crystal; symmetry; system; functional; result; observed
orthorhombic GdTeBr; Pmmn; -; DFT-r2SCAN; magnetization M 0.00 Bohr magnetons per atom; -
eta-carbide-type Ni2Ti4O; -; (111) surface plane, slab: large; RPBE; RPBE adsorption energy of Cl -2.49 eV; -
monoclinic GaAgSeS; Cc; -; r2SCANh; "calculated minimum direct band gap 1.84 eV; calculated band gap with SOC 1.82 eV; density ρ 5.20 g cm⁻³; energy relative to competing phases 3 meV/atom"; GaAgSeS (alloy, I-42d): band gap = 2.33 eV (nanostructure, UV-vis absorption edge extrapolation)
rhombohedral AlPd; -; (41-50) surface plane; r2SCAN+rVV10; γ_surf 1.85 J/m^2; -
rhombohedral SrK4I6; R-3c; (10-10) surface plane; r2SCAN+rVV10; γ_surf 0.22 J/m^2; -
SrPd3Bi2; C2/m; -; DFT-r2SCAN; magnetization M 0.00 Bohr magnetons per atom; -
tetragonal magnesium manganese(III) oxide; I41/amd; (001) surface plane; RPBE; RPBE adsorption energy of O 1.77 eV; -
orthorhombic CsBe4B3O9; Pnma; hydrogen at an interstitial site (H_i); the study of a defect (r2SCAN, against HSE06's band edges); E_f(defect) at EF = (EV + EC)/2 for the most favorable chemical potentials 1.75 eV; -
β-bismuth orthoarsenate; -; -; the study of doping limits (r2SCAN+rVV10, against HSE06's band edges); "depth of the n-type pinning level below the bottom of the conduction band 0.92 eV; p-type Fermi-level pinning energy above the valence-band maximum 1.07 eV"; -
orthorhombic YLuO3; Pnma; -; r2SCAN+rVV10; "density ρ 7.76 g cm⁻³; energy relative to competing phases 64 meV/atom; cohesive energy 7.35 eV atom⁻¹"; -
NaSrYWO6; P21; (001) surface; DFT-r2SCAN; γ_surf 0.99 J/m^2; -
G-phase Al16Ni7Zr6; -; (210) surface plane, non-spin-polarized; DFT-r2SCAN; γ_surf 2.04 J/m^2; -
orthorhombic CdHgTeS; Pna21; -; DFT-HSE06; calculated minimum direct band gap 1.07 eV; -
tetragonal ordered Hf0.2Zr0.8N; I4/m; -; DFT-r2SCAN; magnetization M 0.00 Bohr magnetons per atom; -
Co4Cd; I4/m; -; DFT-r2SCAN; V/N 12.7 Å^3/atom; -
monoclinic Cu2Lu3CsTe6; C2/m; -; r2SCAN+rVV10; "density ρ 6.91 g cm⁻³; energy relative to competing phases 1 meV/atom; cohesive energy 4.33 eV atom⁻¹"; -